Ti4Nb4C5 in #8, +1.2% equibiaxial strain in (001) by DFT-PBE => density of states within about 0.4 eV of the Fermi level 0.481 states/eV per atom, energy relative to the unstrained cell 4.017 meV/atom, mean in-plane stress, positive in tension 4.072 GPa
HfTi2N3 in #12 by DFT-PBEsol => density of states within about 0.4 eV of the Fermi level 0.381 states/eV per atom
B13N2 in R-3m by DFT-PBEsol => density of states within about 0.4 eV of the Fermi level 0.178 states/eV per atom
NaFe4Sb12 in #204 by DFT-PBEsol => density of states within about 0.4 eV of the Fermi level 0.714 states/eV per atom, spin polarisation near the Fermi level -56.79 %, largest spin moment on one atom 0.746 μB [measured: ordered moment = 0.25 μB (for Fe)]
Sc2Mo4Al3C3 in #63, +1.6% equibiaxial strain in (001) by DFT (LDA) => density of states within about 0.4 eV of the Fermi level 0.596 states/eV per atom
WIr3O8 in #148 by WC => density of states within about 0.4 eV of the Fermi level 0.320 states/eV per atom
HfZr2CN2 in #12, +1% equibiaxial strain in (001) by DFT-r2SCAN => density of states within about 0.4 eV of the Fermi level 0.266 states/eV per atom
TaC (tantalum(IV) carbide) in #186 by RPBE => density of states within about 0.4 eV of the Fermi level 0.379 states/eV per atom
NbWTi2O8 in Immm, +4.5% uniaxial strain along [100], other dimensions held by DFT-r2SCAN => density of states within about 0.4 eV of the Fermi level 0.619 states/eV per atom, energy relative to the unstrained cell 24.69 meV/atom, uniaxial stress, positive in tension 15.78 GPa
CdCuSSe in R3m by PW91 => density of states within about 0.4 eV of the Fermi level 0.537 states/eV per atom
MnFe2Ni9 in P-3m1 by DFT-PBEsol => density of states within about 0.4 eV of the Fermi level 0.845 states/eV per atom, spin polarisation near the Fermi level -34.23 %, largest spin moment on one atom 3.168 μB
Cd3Pr in #166 by DFT-r2SCAN (remark: doubtful) => density of states within about 0.4 eV of the Fermi level 0.957 states/eV per atom
FeCl2 (iron dichloride) in #12 by DFT (LDA) (remark: not the ground state; doubtful) => density of states within about 0.4 eV of the Fermi level 1.120 states/eV per atom
Pb2SnHgTe4 in P4mm by DFT-PBE (remark: doubtful) => density of states within about 0.4 eV of the Fermi level 0.245 states/eV per atom
ZrMo3Se3Te5 in #6, +2.25% equibiaxial strain in (001) by PBE+D3(BJ) => density of states within about 0.4 eV of the Fermi level 0.484 states/eV per atom, energy relative to the unstrained cell 7.108 meV/atom, mean in-plane stress, positive in tension 2.427 GPa
Ti in I4/mmm by DFT (LDA) => density of states within about 0.4 eV of the Fermi level 1.906 states/eV per atom
Sr3HfRuO7 in #107, +1.6% equibiaxial strain in (001) by DFT-PBE (remark: doubtful) => density of states within about 0.4 eV of the Fermi level 0.244 states/eV per atom, energy relative to the unstrained cell 5.655 meV/atom
GaB5N4P2 in #156 by PBE+D3(BJ) => density of states within about 0.4 eV of the Fermi level 0.156 states/eV per atom
ordered W0.75Mo0.25Ge0.25Si1.75 in #8, +3.6% (001) biaxial strain, out-of-plane dimension fixed by DFT-r2SCAN => density of states within about 0.4 eV of the Fermi level 0.133 states/eV per atom, energy relative to the unstrained cell 56.12 meV/atom, mean in-plane stress, positive in tension 16.84 GPa
NbSiC2 in #156, ordering with P3m1 symmetry, 38% of pairs unlike by DFT (LDA) => density of states within about 0.4 eV of the Fermi level 0.376 states/eV per atom
NbW3S8 in P-6m2 by RPBE (remark: doubtful) => density of states within about 0.4 eV of the Fermi level 0.186 states/eV per atom
SnTe2 (tin ditelluride) in #227, +3% equibiaxial strain in (001) by DFT-r2SCAN => density of states within about 0.4 eV of the Fermi level 0.543 states/eV per atom
Zr6AlSiC4 in P-6m2 by DFT-PBE => density of states within about 0.4 eV of the Fermi level 0.290 states/eV per atom
FeTaS4 in #65, +0.5% equibiaxial strain in (001) by DFT-PBE => density of states within about 0.4 eV of the Fermi level 0.637 states/eV per atom, largest spin moment on one atom 1.372 μB, energy relative to the unstrained cell 0.397 meV/atom, mean in-plane stress, positive in tension 0.770 GPa
Ni2TeO6 in #136 by DFT-PBE => density of states within about 0.4 eV of the Fermi level 0.424 states/eV per atom
ZrWMo4N6 in #156, ε_[1-100] = -1.5%, uniaxial by DFT-r2SCAN => density of states within about 0.4 eV of the Fermi level 0.407 states/eV per atom, energy relative to the unstrained cell 3.551 meV/atom, uniaxial stress, positive in tension -7.103 GPa
HfTiNbN3 in P-3m1, +3% uniaxial strain along [0001] by DFT-PBEsol => density of states within about 0.4 eV of the Fermi level 0.399 states/eV per atom, energy relative to the unstrained cell 8.648 meV/atom, uniaxial stress, positive in tension 8.685 GPa
NbW2ReS8 in #25, -2.4% equibiaxial strain in (010) by DFT (LDA) => density of states within about 0.4 eV of the Fermi level 0.374 states/eV per atom
TiNbN2 in #123, in the HfTiN2 lattice by DFT-PBEsol => density of states within about 0.4 eV of the Fermi level 0.496 states/eV per atom
VPt3SSe7 in #156 by DFT (LDA) => density of states within about 0.4 eV of the Fermi level 0.387 states/eV per atom, spin polarisation near the Fermi level 52.83 %, largest spin moment on one atom 1.481 μB
NbTiSi4 in #12 by rSCAN => density of states within about 0.4 eV of the Fermi level 0.373 states/eV per atom
Co4B3 in #15, ε_[010] = -3%, uniaxial by DFT-PBEsol => density of states within about 0.4 eV of the Fermi level 0.920 states/eV per atom, spin polarisation near the Fermi level -21.35 %, largest spin moment on one atom 0.325 μB, energy relative to the unstrained cell 6.916 meV/atom, uniaxial stress, positive in tension -9.174 GPa